Task: estimate the DFT-PBEsol result for rock-salt MnO in Fm-3m (remark: not the ground state).
Answer: mean atomic volume 10.2 Å³/atom
In the lab, it shows a volume of 11.02 Å³/atom (diffraction).

Q: What does r2SCAN+rVV10 give for B1 HfN?
A: The mean atomic volume is 11.4 Å³/atom.
Experimentally, it has a volume of 11.53 Å³/atom (diffraction).

Q: What does DFT-PBEsol give for monoclinic ZrWO4 in #7?
A: The mean atomic volume is 10.9 Å³/atom.

Q: What does WC give for orthorhombic HfZr2TiO8 in #21?
A: The mean atomic volume is 13.5 Å³/atom.

Q: What does rev-vdW-DF2 give for monoclinic BiSb3S6 in #8?
A: The mean atomic volume is 24.9 Å³/atom.

Q: What does PET-OMat-S (machine-learned potential) give for monoclinic ordered GeS0.5Te0.5 in #8?
A: The mean atomic volume is 25.0 Å³/atom.

Task: estimate the DFT-PBE result for rocksalt ZrN.
Answer: mean atomic volume 12.0 Å³/atom
Experimentally, ZrN (Fm-3m) has a volume of 11.99 Å³/atom (diffraction).

Task: estimate the revPBE result for hexagonal IrRh2Co9 in #189.
Answer: mean atomic volume 12.2 Å³/atom